Simulation summary

- orthorhombic MnCoSi (space group Pnma): r2SCAN meta-GGA (remark: doubtful: the average over energy may be far from the value at the Fermi level itself, and can even change the other way) electronic DOS in a window of about ±0.4 eV centered on the Fermi energy 0.321 states/eV per atom
- trigonal Pb2SnSeTe2 (space group P3m1): HSE06 hybrid DFT calculated largest gap near E_F 0.766 eV, calculated energy of the lowest unoccupied state relative to the highest occupied state 0.766 eV
- Sr3Zn11 (space group C2/m), neutral Zn vacancy (site 3 of 4), 28-atom cell, Sr-rich: vdW-DF2 (remark: doubtful: it includes the strain energy of another functional's geometry) formation enthalpy 0.1 eV
- PtCoGe (space group P3m1), (11-20) surface, 4.0 Å film: HSE06 hybrid DFT electronic DOS in a window of about ±0.2 eV centered on the Fermi energy 0.289 states/eV per atom, spin polarization near E_F 28.18 %, largest atomic spin magnetic moment 2.327 μB
- (10-10)-oriented hexagonal Y6RuGa2 surface (space group P-62m), 6.7 Å thick layer: HSE06 hybrid DFT electronic DOS in a window of about ±0.2 eV centered on the Fermi energy 0.862 states/eV per atom
- orthorhombic gersdorffite (nickel arsenide sulfide), (010) surface plane, 16.8 Å thick layer: r2SCAN meta-GGA work function φ 5.0 eV
- In2Ga2PSb3 (space group P3m1), neutral P interstitial, 32-atom cell, from the pure elements: HSE06 hybrid DFT (remark: doubtful: it includes the strain energy of another functional's geometry) formation enthalpy 2.6 eV
- hexagonal indium monobismuthide (space group P-6m2), Hg substitutional on In, sublattice concentration 1/18: DFT-LDA (remark: doubtful: the cells may differ in a second way, such as a distortion that only some of them made, so their differences needn't come from the stated change) electronic DOS in a window of about ±0.4 eV centered on the Fermi energy 0.494 states/eV per atom
- cubic MgFeIr2 (space group Fm-3m), neutral Fe vacancy, 32-atom host supercell, chemical potentials taken from the elemental phases: DFT (PBEsol) formation enthalpy 3.0 eV
- monoclinic KTlS3 (space group Cc), N substitutional on S (next to 2 S), sublattice concentration 1/18: r2SCAN meta-GGA ΔE_sub 2.1 eV
- tetragonal tungsten digermanide (space group I4/mmm), Ni substitutional on Ge, Ni doping level: 10%: r2SCAN meta-GGA electronic DOS in a window of about ±0.4 eV centered on the Fermi energy 0.388 states/eV per atom
- Ir (space group P63/mmc), (0001) surface, 4.4 Å film: r2SCAN+SOC electronic DOS in a window of about ±0.2 eV centered on the Fermi energy 1.448 states/eV per atom
- (100)-oriented orthorhombic Rh2Si surface (space group Pnma), 10.7 Å thick layer: r2SCAN meta-GGA avg. NN distance r_NN 2.418 Å, film thickness t from the outermost nuclear positions 10.25 Å, minimum interatomic distance 2.378 Å
- hexagonal iron germanium telluride (space group P63/mmc): r2SCAN+D3(BJ) electronic DOS in a window of about ±0.4 eV centered on the Fermi energy 0.498 states/eV per atom, spin polarization near E_F -0.64 %, largest atomic spin magnetic moment 2.814 μB [experiment: ordered moment = 1.625 μB (for Fe, saturation moment per Fe at 0 K)]
- CsAuH3 (space group I4/mmm): DFT (PBEsol) effective mass of electrons 0.34 m0
- trigonal SbTeCl (space group P3m1), neutral interstitial Te, 27 atoms per supercell: DFT-LDA calculated energy of the lowest unoccupied state relative to the highest occupied state 0.146 eV
- hexagonal RuNi2Cu (space group P-6m2): DFT (PBEsol) electronic DOS in a window of about ±0.2 eV centered on the Fermi energy 1.061 states/eV per atom, average Fermi velocity 3.221 10⁵ m/s, Hill-averaged shear modulus G_H 92.61 GPa, Young's modulus (Voigt–Reuss–Hill average) 245.2 GPa, stiffness matrix element C11 375.2 GPa, stiffness matrix element C12 176.3 GPa
- PbGe2Br6 (space group C2/m), sheet, 2 layers: r2SCAN meta-GGA E_vac − E_VBM 6.8 eV
- SrTiF6 (space group Fm-3m), (001) surface, 12.8 Å film: DFT (PBEsol) specific surface energy 0.3 J/m2
- (10-10)-oriented hexagonal CaMgCu surface (space group P-62m), 13.0 Å thick layer: r2SCAN meta-GGA avg. NN distance r_NN 2.847 Å, film thickness t from the outermost nuclear positions 11.86 Å, minimum interatomic distance 2.719 Å
- tetragonal BaMgBiH (space group P4/nmm): r2SCAN meta-GGA ΔH_f -0.8 eV per atom
- CuGaCl2I2 (space group P1), Br substituting for Cl (site 1 of 2), 1 in 12: r2SCAN meta-GGA ΔE_sub 0.3 eV
- RhPt (space group R-3m), (10-11) surface, 4.7 Å film: HSE06 hybrid DFT calculated band-gap energy 0.0 eV
- AuGaS2 (space group R-3m), (11-20) surface, 5.4 Å film: r2SCAN+D3(BJ) (remark: doubtful: the cell's symmetry or starting geometry may have kept it from a lower structure) specific surface energy 0.6 J/m2
- (110)-oriented monoclinic TlInF3 surface (space group C2/m), 8.4 Å thick layer: HISS calculated E_g (direct) 4.302 eV
- NaLiY2F8 (space group Cmcm), neutral F vacancy (next to 1 Li, 1 Na and 2 Y), 24-atom cell, from the pure elements: SevenNet-0 (machine-learned potential) formation enthalpy 6.4 eV
- LaYP2 (space group P4/mmm), neutral P vacancy (next to 2 La and 4 Y), 32-atom cell: HSE06 hybrid DFT electronic DOS in a window of about ±0.4 eV centered on the Fermi energy 0.208 states/eV per atom
- 1T-chromium ditelluride (space group P-3m1), freestanding sheet, layer count 2: DFT (PBEsol) calculated band-gap energy 0.0 eV
- monoclinic KAuBr3 (space group C2/m): HISS effective mass of electrons 0.37 m0
- orthorhombic HfTa2Co4Ge2Si2 (space group Immm): HSE12s calculated band-gap energy 0.0 eV
- rhombohedral Al4Hf2ZrC6 (space group R3m), Pb substitutional on Al (site 3 of 4), sublattice concentration 1/16: r2SCAN meta-GGA cell parameter a 3.332 Å, c lattice constant 49.42 Å, average of the 4 shortest interatomic distances from the doping site 2.240 Å, per-atom volume change ΔV/V_0 1.571 %
- tetragonal Fe2IrCo2NiGa2 (space group P-4m2), neutral Ni antisite on the Ga site, 32 atoms per supercell: DFT (PBEsol) (remark: doubtful) net spin magnetization integrated over the cell 34.85 μB